Calculated properties

According to PET-MAD-S 1.6+D3(BJ) (machine-learned potential), AgCdHgAlTe4 (I-4, No. 82) has an atomic volume of 32.4 Å³/atom.
At the r2SCAN level, Pd8TeSe (C2, No. 5) shows an atomic volume of 16.1 Å³/atom.
At the HSE06 level, SiGe (Fmmm, No. 69) shows an atomic volume of 22.7 Å³/atom.
At the PET-OMAD-S+D3(BJ) (machine-learned potential) level, LiAgAl2S4 (I-4) shows an atomic volume of 19.4 Å³/atom.
According to r2SCAN, Hf6CuZn5 (Immm, No. 71) has an atomic volume of 17.5 Å³/atom.
According to r2SCAN+D3(BJ), FrNa2AsS4 (I-42m, No. 121) has an atomic volume of 28.4 Å³/atom.
At the vdW-DF3-opt1 level, Sr3Ni (P6322, No. 182) shows an atomic volume of 38.3 Å³/atom.
At the MACE-MPA-0 (machine-learned potential) level, FeCoNi8 (P4/m, No. 83) shows an atomic volume of 11.0 Å³/atom.
At the PBEsol level, Zr2PtPdAl2 (Amm2) shows an atomic volume of 16.8 Å³/atom.
At the WC level, Cs2Ga2AsPO (Cm, No. 8) shows an atomic volume of 25.1 Å³/atom.
According to PBEsol, Hf3Au5 (P4/mmm) has an atomic volume of 18.2 Å³/atom.
According to MACE-MPA-0 (machine-learned potential), CsRbMgCdSb2 (Pmm2, No. 25) has an atomic volume of 36.7 Å³/atom.
At the r2SCAN level, LuScMn3FeC4 (C2) shows an atomic volume of 10.7 Å³/atom.
According to PBEsol, Sc2Ni2Si (C2/c, No. 15) has an atomic volume of 14.9 Å³/atom.
At the MACE-MPA-0 (machine-learned potential) level, RbNaPb2As2 (P3m1, No. 156) shows an atomic volume of 33.5 Å³/atom.
At the PBEsol level, Ti2Ru4PtAl3 (R3m) shows an atomic volume of 13.7 Å³/atom.
At the SevenNet-0 (machine-learned potential) level, CaO shows an atomic volume of 14.2 Å³/atom. Measurements on it find a volume of 13.91 Å³/atom (diffraction).
At the r2SCAN level, Ba7Sb4O (C2/m, No. 12) shows an atomic volume of 43.0 Å³/atom.
According to PET-OMat-S (machine-learned potential), α-CsReO4 has an atomic volume of 23.2 Å³/atom.
At the PET-MAD-S 1.6 (machine-learned potential) level, V5Mo (Cmmm, No. 65) shows an atomic volume of 13.9 Å³/atom.
At the r2SCAN level, ZrRuIr2 (P4/mmm, No. 123) shows an atomic volume of 15.4 Å³/atom.
At the PBEsol level, Zr2TiFe2Cu (I4/mmm) shows an atomic volume of 14.9 Å³/atom.
According to rVV10, HfZr3Cl8 (Cm) has an atomic volume of 21.9 Å³/atom.
According to HSE06, B8 BaO has an atomic volume of 20.4 Å³/atom.
According to PET-OMat-S (machine-learned potential), KLiPdCl6 (P312, No. 149) has an atomic volume of 27.8 Å³/atom.
At the SevenNet-l3i5 (machine-learned potential) level, BaTa4O6 (P4/mmm, No. 123) shows an atomic volume of 13.5 Å³/atom.
According to r2SCAN+D3(BJ), TiMo2S6 (Cm) has an atomic volume of 18.1 Å³/atom.
According to MACE-MPA-0 (machine-learned potential), D022-TiNi3 has an atomic volume of 12.0 Å³/atom. In the lab, TiNi3 (P63/mmc) shows a volume of 11.67 Å³/atom (diffraction).
At the PBEsol level, Ag4Al3 (Cm, No. 8) shows an atomic volume of 16.2 Å³/atom.
According to PBEsol, Zr4InC2S (P-6m2, No. 187) has an atomic volume of 16.5 Å³/atom.
At the MACE-MPA-0+D3(BJ) (machine-learned potential) level, AgPb2ClBr4 (C2/m) shows an atomic volume of 27.6 Å³/atom.
At the r2SCAN level, KCuHfS3 (Cmcm) shows an atomic volume of 21.2 Å³/atom.